Simulation summary

According to CHGNet 0.3.0 (machine-learned potential), Mg2GeCo3O6 [P3m1] has a lowest optical phonon frequency at Γ (imaginary shown as negative) of -100.9 1/cm.
At the DFT-PBE level, CuMnO2 [P-1] (at 1.5 GPa) shows a largest atomic spin magnetic moment of 3.537 μB. In the lab, CuMnO2 (triclinic low-temperature crednerite (C-1 setting), P-1) at ambient pressure shows an ordered moment of 3.03 μB (for Mn, 4 K, neutron powder diffraction).
According to PBE+D3(BJ), Mo2SSe3 [P-3m1] (ordered, space group P-3m1, 5% unlike pairs) has a calculated energy gap of 0.42 eV.
According to PBE+D3(BJ), NbSnTiS6 [P3m1] has a volume of 19.6 Å3/atom.
According to DFT-PBEsol, Ga7P4As3 [Cm] has a density ρ of 4.694 g cm⁻³, a mean nearest-neighbour distance of 2.374 Å, a cell parameter a of 17.04 Å, a b-axis length of 3.914 Å, a cell parameter along the c axis of 9.573 Å and an angle β between the conventional lattice vectors a and c of 112.0 degrees.
At the PW91 level, a sheet of GaS (-1.6% uniaxial strain along a shortest lattice vector) shows a valence band maximum below the vacuum level of 6.31 eV.
According to DFT-PBE, Hg [C2/m] (remark: doubtful) has a density ρ of 10.97 g cm⁻³, a mean nearest-neighbour distance of 3.422 Å, a b-axis length of 3.536 Å, a cell parameter along the c axis of 8.587 Å and a d_min(Hg–any atom) of 3.401 Å. Experiment gives Hg (solid, R-3m) a density of 14.26 g/cm³ (single crystal, 227 K).
At the SevenNet-0 (machine-learned potential) level, Na3Cl2Br [P-6m2] (biaxial ε∥ = +1.5%, (0001) plane) shows a strain energy of 1.591 meV/atom and a mean in-plane normal stress in the tension-positive convention of 0.676 GPa.
According to DFT-PBE, ZnMgGe2O6 [R3] has an E_form of -1.85 eV/atom.
According to r²SCAN+rVV10, MgPbO3 [R3c] has an E_form of -1.85 eV/atom.
At the DFT-PBEsol level, Nb2O5 [Pbam] (+0.5% axial strain in the [010] direction) (remark: without LO-TO splitting) shows a highest phonon wavenumber at q = 0 (without LO–TO splitting) of 982 1/cm. Experimentally, unstrained Nb2O5 (H, P2/m) has a highest zone-centre phonon of 995 cm⁻¹ (298 K).
According to DFT (LDA), WNbS4 [P-6m2] (biaxial ε∥ = +1%, (0001) plane) has a volume of 17.9 Å3/atom.
At the PET-MAD-S 1.6 (machine-learned potential) level, Mg2B [P4_2/mnm] (remark: without LO-TO splitting) shows a highest phonon wavenumber at q = 0 (without LO–TO splitting) of 522 1/cm.
At the DFT-PBE level, ZrO2 [Pca2_1] (+2.25% axial strain in the [001] direction) shows a longest center-to-vertex distance in the Zr coordination polyhedron of 2.316 Å and a ⟨ε⊥⟩ of -0.507 %.
At the DFT-PBE level, TlInP2 [R3m] (+2% biaxial strain in the (11-20) plane, other dimensions held) shows a strain energy of 8.206 meV/atom and a mean in-plane normal stress in the tension-positive convention of 2.289 GPa.
At the DFT-PBE level, MoWS4 [P-6m2] (biaxial ε∥ = +2%, (0001) plane) shows a calculated lowest direct bandgap of 1.329 eV. Experiment gives unstrained Mo0.5W0.5S2 (alloy, P63/mmc) a smallest direct gap of 1.86 eV (300 K, A exciton transition energy, exciton binding not added).